* (100) orthorhombic Mo2Ti2CN3 surface [Imm2], 7.2 Å film: DFT-LDA (remark: doubtful: it includes the strain energy of another functional's geometry) surface energy σ 3.14 J m-2
* ε-SnAg3, Cd at the Ag position (Cd(Ag)) (site 2 of 2), 1 in 24: WC (remark: doubtful: it includes the strain energy of another functional's geometry) energy of substitution 0.09 eV
* tetragonal CoThSi3 [I4mm]: DFT (PBEsol) electronic density of states near the Fermi level (within about 0.2 eV) 0.355 states/eV per atom
* ScCdInO4 [R3m]: DFT-LDA unit cell dimension a 3.415 angstrom, c-axis length 27.45 angstrom, crystal density 6.042 g/cm³, average nearest-neighbor distance ⟨d_NN⟩ 2.082 angstrom, shortest interatomic distance 1.972 angstrom
* (110) germanium disulfide-II surface, 7.9 Å film: DFT (r2SCAN) (remark: doubtful: it includes the strain energy of another functional's geometry) surface energy σ 0.59 J m-2
* (100) orthorhombic PtZrSi2 surface [Pmn21], 8.1 Å film: DFT-LDA electronic density of states near the Fermi level (within about 0.2 eV) 0.387 states/eV per atom
* GaAl4P5 [Cm], neutral Al vacancy (site 3 of 4), 30-atom cell: r²SCAN+D3(BJ) (remark: doubtful) net spin magnetization integrated over the cell 2.992 μB
* FeTi2S2Se2 [C2/m], (001) surface, 5.2 Å film: DFT (PBEsol) (remark: doubtful) electronic density of states near the Fermi level (within about 0.2 eV) 0.677 states/eV per atom
* (010) monoclinic Al2LiNaO4 surface [C2/m], 4.3 Å film: HSE06@PBE theoretical direct gap E_g,dir 4.056 eV
* Mo4S3Se5 [P3m1], V substituting for Mo (site 2 of 4), 1 in 12: MACE-MPA-0+D3(BJ) (machine-learned potential) energy of substitution 0.16 eV
* cubic Cs2PtF6 (cesium hexafluoroplatinate(IV)) [Fm-3m], O at the F position (O(F)), 16.7% O: AM05 net spin magnetization integrated over the cell 1 μB, max. atomic spin moment m_s 0.482 μB
* monoclinic Al3AsP2O12 [C2]: DFT (r2SCAN) (remark: doubtful: it includes the strain energy of another functional's geometry) E_mix (ref. AlAsO4 and AlPO4, both P3121) 0.939 meV atom⁻¹
* HfTiSi2O8 [I-4m2]: DFT-LDA theoretical largest energy gap near the Fermi level 2.443 eV, theoretical ε(lowest unoccupied) − ε(highest occupied) 2.443 eV
* rhombohedral CdCl2 (cadmium chloride) [R-3m], two-dimensional (2D) nanosheet, 1 layer: PBE0@PBE E_vac − E_CBM 3.32 eV
* tetragonal Al4Sr [I4/mmm], Y at the Sr position (Y(Sr)), 1 in 5: DFT (r2SCAN) electronic density of states near the Fermi level (within about 0.4 eV) 0.320 states/eV per atom
* calcite-type iron borate: PBEsol+U max. atomic spin moment m_s 4.228 μB [lab value: ordered moment 4.7 μB (for Fe, at 77 K)]